Computed values

When Eu<sub>3</sub>BiV<sub>4</sub>O<sub>16</sub> (C222) is calculated with r2SCAN, the volume is 14.0 Å^3/atom. We ran r2SCAN on La2Cu4GaSi3 (P-4m2) and found that its volume is 17.3 Å^3/atom. We ran r2SCAN on VMoPd4 (P4/mmm) and found that its volume is 14.8 Å^3/atom. We ran r2SCAN+U on CeCr(BO<sub>3</sub>)<sub>2</sub> (R-3) and found that its volume is 10.9 Å^3/atom. Experiment gives CsErZnTe3 (Cmcm) a volume of 35.01 Å³/atom (153 K, diffraction). We ran r2SCAN+rVV10 on CsErZnTe3 (Cmcm) and found that its volume is 35.0 Å^3/atom. We ran r2SCAN on double perovskite Ba<sub>2</sub>ZnMoO<sub>6</sub> and found that its volume is 13.3 Å^3/atom. When KCaReH<sub>9</sub> (Pnma) is calculated with r2SCAN, the volume is 9.8 Å^3/atom. Experimentally, CeTe3 (Ama2) has a volume of 31.13 Å³/atom (diffraction). When CeTe<sub>3</sub> (cerium tritelluride) (Cmcm) is calculated with r2SCAN+rVV10, the volume is 31.3 Å^3/atom.